First-principles data

Q: What does GGA-PBE give for the (100) surface of InGaPAs (space group Pmn21) (6.2 Å film)?
A: The computed energy gap is 0.62 eV.

When WP2 (Cmc21) is measured, the band gap is 0 eV (a metal, no gap).
Task: estimate the r²SCAN result for WP2 (space group Cmc2_1, no. 36).
Answer: computed energy gap 0.00 eV

Q: What does r²SCAN give for the (100) surface of ZrTiCoSi2 (space group I-4m2) (5.7 Å film)?
A: The computed energy gap is 0.00 eV.

In experiments on SiO2 (phase not stated), the band gap is 9.0 eV (indirect).
Q: What does RPBE give for orthorhombic tridymite (SiO2) (space group C2221)?
A: The computed energy gap is 5.73 eV.

Task: estimate the LDA result for the Mg6SiSn2 (001) surface (space group Immm, no. 71) (7.0 Å film).
Answer: computed energy gap 0.00 eV

Q: What does GGA-PBEsol give for the FeMo2 (11-20) surface (space group P-3m1, no. 164) (6.5 Å film)?
A: The computed energy gap is 0.00 eV.

Q: What does LDA give for the GaAl2P3 (010) surface (space group Imm2, no. 44) (11.6 Å film)?
A: The computed energy gap is 1.20 eV.

Q: What does GGA-PBE give for KH (space group Fm-3m, no. 225)?
A: The computed energy gap is 3.41 eV.

Q: What does GGA-PBE give for the GaAl2SbAs2 (11-20) surface (space group P3m1, no. 156) (4.2 Å film)?
A: The computed energy gap is 1.66 eV.

Experimentally, bulk Cu2O (Pn-3m) has a band gap of 2.17 eV (300 K, direct).
Q: What does LDA give for the Cu2O (111) surface (space group Pn-3m, no. 224) (9.8 Å film)?
A: The computed energy gap is 0.54 eV.

Task: estimate the r2SCANh result for BaSrPb2O6 (space group Imm2, no. 44).
Answer: computed energy gap 0.97 eV

Task: estimate the GGA-PBE result for the Ge2SiC (11-20) surface (space group P3m1, no. 156) (3.6 Å film) (remark: doubtful: the gap is so narrow that the bands may be crossed or inverted).
Answer: computed energy gap 0.03 eV

Q: What does GGA-PBEsol give for the (010) surface of HfTiSi2 (space group P21/m) (5.6 Å film)?
A: The computed energy gap is 0.00 eV.

Experiment gives MoO3 (orthorhombic alpha-MoO3, Pnma) a band gap of 3.2 eV.
Q: What does HSE06 give for MoO3 (space group P6/mmm, no. 191)?
A: The computed energy gap is 0.79 eV.

Task: estimate the PBE0@PBE result for the ordered Rb0.4K0.6Cl (010) surface (space group C2/m, no. 12) (8.0 Å film).
Answer: computed energy gap 6.17 eV

Q: What does mBJ give for Lu2AgCuS4 (space group Pm, no. 6)?
A: The computed energy gap is 2.33 eV.

Q: What does GLLB-SC give for an isolated sheet of Mo2S2SeTe (space group Cm, no. 8) (2 layers)?
A: The computed energy gap is 0.59 eV.

Task: estimate the HSEsol result for BiSbSe3 (space group R3m).
Answer: computed energy gap 0.48 eV

Q: What does HSE06@PBE give for K2PtC2 (space group P-3m1, no. 164)?
A: The computed energy gap is 1.71 eV.

As measured, bulk BP (F-43m) has a band gap of 2.0 eV (298 K).
Q: What does GGA-PBEsol give for the zinc-blende BP (110) surface (9.6 Å film)?
A: The computed energy gap is 0.40 eV.

Q: What does LDA give for ordered In0.5Ga0.5Se (space group R3m, no. 160) (remark: doubtful: the gap is so narrow that the bands may be crossed or inverted)?
A: The computed energy gap is 0.14 eV.

In experiments on bulk LaTe3 (Cmcm), the band gap is 0 eV (a metal, no gap).
Task: estimate the PBE+D3 result for a sheet of LaTe3 (space group Cmcm) (1 layer).
Answer: computed energy gap 0.00 eV

Task: estimate the HSE06@PBE result for the ordered Ge0.5Si0.5C (110) surface (space group I-42d, no. 122) (7.9 Å film, hydrogen-capped).
Answer: computed energy gap 3.19 eV

As measured, ZnTe (P63mc) has a band gap of 2.3 eV (nanostructure, micro-photoluminescence of single nanowires at room temperature).
Task: estimate the HSE06@PBE result for wurtzite ZnTe (space group P63mc).
Answer: computed energy gap 2.25 eV